Calculated properties

DFT-LDA gives rhombohedral Al<sub>2</sub>AsGa<sub>3</sub>Sb<sub>4</sub> (R3m, #160) a ΔH<sub>f</sub> of -0.19 eV/atom.
GGA-PBE gives rhombohedral BiFe<sub>2</sub>O<sub>6</sub>Ti (R3, #146) (under an applied pressure of 3 GPa) a cell volume per atom of 11.6 A^3/atom.
GFN1-xTB (tight binding) gives SiGe (P3m1) (remark: without LO-TO splitting) a top zone-centre optical mode of 437 cm⁻¹. Experiment gives Si0.5Ge0.5 (diamond-type random alloy, Fd-3m) a highest zone-centre phonon of 490 cm⁻¹ (film, 300 K, Raman scattering).
GGA-PBE gives cubic BaLaLiO<sub>6</sub>Te (F-43m, #216) (under an applied pressure of 4 GPa) (remark: doubtful) a hole effective mass m<sub>h</sub>* harmonically averaged over directions of 1.236 mₑ.
PBE0@PBE predicts that an atomically thin sheet of GaInO<sub>2</sub> has a calculated smallest direct gap of 3.410 eV.
MS2 gives a sheet of NbWS2Te2 (-1% biaxial strain in its plane) (remark: doubtful) a workfunction of 4.91 eV.
HSE06@PBE gives trigonal Cd<sub>5</sub>MgS<sub>5</sub>Se (P3m1, #156) a calculated E<sub>gap</sub> of 1.90 eV.
DFT-LDA predicts that 1T-iron(II) iodide (+2% strain along [11-20], no Poisson relaxation) has a N(E) within ~0.4 eV of E<sub>F</sub> of 1.301 states/eV per atom and a largest single-site spin moment (m<sub>max</sub>) of 3.252 Bohr magnetons. Experiment gives unstrained FeI2 (P-3m1) an ordered moment of 3.7 μB (for Fe).
GGA-PBE predicts that pyrite-type tin dioxide (+2% equibiaxial strain in (111)) (remark: doubtful) has a hole effective mass m<sub>h</sub>* harmonically averaged over directions of 2.841 mₑ.
GGA-PBEsol predicts that tetragonal BaGaLiP<sub>2</sub> (I-4m2, #119) has an a of 3.964 Å, a cell length c of 13.04 Å, a ρ<sub>calc</sub> of 4.471 g/cm^3 and an avg. NN distance r<sub>NN</sub> of 2.631 Å.
PBE+D3(BJ) predicts that Ga4TeSe3 (P3m1) (at 4 GPa) has a volumetric change of -9.165 %.
MACE-MPA-0+D3(BJ) (machine-learned potential) predicts that Bi4S3Te3 (P2/m) has a B<sub>0</sub> of 38 GPa.
PET-MAD-S 1.6 (machine-learned potential) gives hexagonal Mo<sub>3</sub>N<sub>4</sub>W (P6<sub>3</sub>mc, #186) (+1% equibiaxial strain in (0001)) a strain energy of 2.704 meV atom⁻¹ and a mean in-plane stress σ<sub>∥</sub> (positive = tensile) of 4.231 GPa.
GGA-PBE gives hexagonal cesium selenide (P6<sub>3</sub>/mmc, #194) (under an applied pressure of 0.5 GPa) an average electron effective mass of 0.27 mₑ.
GGA-PBE predicts that monoclinic As<sub>4</sub>F<sub>3</sub>N<sub>3</sub> (C2/m, #12) has a ΔH<sub>f</sub> of -0.39 eV/atom.
HSE03 gives trigonal HgMgTe<sub>3</sub>Zn (P3m1, #156) a calculated E<sub>gap</sub> of 0.00 eV.